{"compound": "MgZn3STe3", "space_group": "R3m", "system": "at the lattice parameters of CdZn3STe3", "method": "DFT-r2SCAN", "remark": "without LO-TO splitting", "maximum zone-center phonon frequency (no LO-TO splitting) [cm⁻¹]": 318}
{"compound": "Li4SrSb2", "space_group": "R-3m", "system": "under +4.5% shear between [1-100] and [0001]", "method": "rev-vdW-DF2", "remark": "without LO-TO splitting", "maximum zone-center phonon frequency (no LO-TO splitting) [cm⁻¹]": 397}
{"compound": "TaNbCo3Cu", "space_group": "R3m", "system": "+3% biaxial strain in the (0001) plane, other dimensions held", "method": "DFT-r2SCAN", "remark": "without LO-TO splitting", "maximum zone-center phonon frequency (no LO-TO splitting) [cm⁻¹]": 357}
{"compound": "Mn2OsSi", "space_group": "F-43m", "method": "PET-OMat-S (machine-learned potential)", "remark": "not the ground state; without LO-TO splitting", "maximum zone-center phonon frequency (no LO-TO splitting) [cm⁻¹]": 321}
{"compound": "Zr4N3", "space_group": "I4/mmm", "method": "PET-MAD-S 1.6 (machine-learned potential)", "remark": "without LO-TO splitting", "maximum zone-center phonon frequency (no LO-TO splitting) [cm⁻¹]": 539}
{"compound": "orthorhombic bismuth metasilicate", "space_group": "Cmc2_1", "system": "under +3.6% shear between [001] and [010]", "method": "DFT-r2SCAN", "remark": "without LO-TO splitting", "maximum zone-center phonon frequency (no LO-TO splitting) [cm⁻¹]": 1039}
{"compound": "sphalerite (zinc sulfide)", "system": "biaxial ε∥ = +1.6%, (110) plane", "method": "Stillinger-Weber (force field)", "remark": "without LO-TO splitting", "maximum zone-center phonon frequency (no LO-TO splitting) [cm⁻¹]": 469, "experimental value": "unstrained ZnS (F-43m): highest zone-centre phonon = 277 cm⁻¹ (Raman scattering at room temperature)"}
{"compound": "Li2O (lithium oxide)", "space_group": "P4_2/mnm", "system": "biaxial ε∥ = +3%, (001) plane", "method": "DFT-PBEsol", "remark": "without LO-TO splitting", "maximum zone-center phonon frequency (no LO-TO splitting) [cm⁻¹]": 655, "experimental value": "unstrained Li2O (antifluorite, Fm-3m): highest zone-centre phonon = 520 cm⁻¹ (powder, Raman spectroscopy)"}
{"compound": "SnHfSiGeO7", "space_group": "P1", "method": "DFT-HSE06", "remark": "without LO-TO splitting", "maximum zone-center phonon frequency (no LO-TO splitting) [cm⁻¹]": 962}
{"compound": "AgGePSe", "space_group": "R3m", "method": "PET-OMat-S (machine-learned potential)", "remark": "without LO-TO splitting", "maximum zone-center phonon frequency (no LO-TO splitting) [cm⁻¹]": 320}
{"compound": "Ba2NCl", "space_group": "R-3m", "method": "DFT-r2SCAN", "remark": "without LO-TO splitting", "maximum zone-center phonon frequency (no LO-TO splitting) [cm⁻¹]": 363}
{"compound": "MgTl2Se4", "space_group": "R-3m", "system": "at the lattice parameters of MgIn2Se4", "method": "PET-OMAD-S+D3(BJ) (machine-learned potential)", "remark": "without LO-TO splitting", "maximum zone-center phonon frequency (no LO-TO splitting) [cm⁻¹]": 272}
{"compound": "B2CTe", "space_group": "I-42d", "method": "PET-OMAD-S (machine-learned potential)", "remark": "without LO-TO splitting", "maximum zone-center phonon frequency (no LO-TO splitting) [cm⁻¹]": 864}
{"compound": "B1 calcium oxide", "system": "uniaxial strain ε = +1.6% along [110]", "method": "r2SCAN+D3(BJ)", "remark": "without LO-TO splitting", "maximum zone-center phonon frequency (no LO-TO splitting) [cm⁻¹]": 302, "experimental value": "unstrained CaO (Fm-3m): highest zone-centre phonon = 295 cm⁻¹ (infrared dielectric response)"}
{"compound": "Mg2BN2I", "space_group": "C2/c", "method": "DFT-PBEsol", "remark": "without LO-TO splitting", "maximum zone-center phonon frequency (no LO-TO splitting) [cm⁻¹]": 1696}
{"compound": "TiS2 (titanium disulfide)", "space_group": "P4_2/mnm", "system": "under an applied pressure of 6 GPa", "method": "DFT-HSE06", "remark": "without LO-TO splitting", "maximum zone-center phonon frequency (no LO-TO splitting) [cm⁻¹]": 446}
{"compound": "TaW3Ru2", "space_group": "Cmm2", "method": "DFT-PBEsol", "remark": "without LO-TO splitting", "maximum zone-center phonon frequency (no LO-TO splitting) [cm⁻¹]": 215}
{"compound": "Na2In2TeSe3", "space_group": "C2", "system": "at the lattice parameters of Ag2In2TeSe3", "method": "DFT-HSE06", "remark": "without LO-TO splitting", "maximum zone-center phonon frequency (no LO-TO splitting) [cm⁻¹]": 238}
{"compound": "Cu3Al3SiSe8", "space_group": "P-4", "method": "DFT-PBEsol", "remark": "without LO-TO splitting", "maximum zone-center phonon frequency (no LO-TO splitting) [cm⁻¹]": 421}
{"compound": "γ′-Ni3Ga", "method": "DFT-HSE06", "remark": "without LO-TO splitting", "maximum zone-center phonon frequency (no LO-TO splitting) [cm⁻¹]": 290}
{"compound": "C40 tungsten disilicide", "system": "uniaxial strain ε = -0.5% along [1-100]", "method": "MACE-MPA-0 (machine-learned potential)", "remark": "without LO-TO splitting", "maximum zone-center phonon frequency (no LO-TO splitting) [cm⁻¹]": 431, "experimental value": "WSi2 (I4/mmm): highest zone-centre phonon = 450 cm⁻¹ (film, Raman scattering)"}
{"compound": "Y2O2ClBr", "space_group": "P4mm", "method": "MACE-MPA-0 (machine-learned potential)", "remark": "doubtful: it relaxed to a cell whose proportions differ from the given one's by over 8%; without LO-TO splitting", "maximum zone-center phonon frequency (no LO-TO splitting) [cm⁻¹]": 529}
{"compound": "Ga2AlN2As", "space_group": "P3m1", "method": "DFT-r2SCAN", "remark": "without LO-TO splitting", "maximum zone-center phonon frequency (no LO-TO splitting) [cm⁻¹]": 711}
{"compound": "YCuSTe", "space_group": "R-3m", "method": "vdW-DF2", "remark": "without LO-TO splitting", "maximum zone-center phonon frequency (no LO-TO splitting) [cm⁻¹]": 275}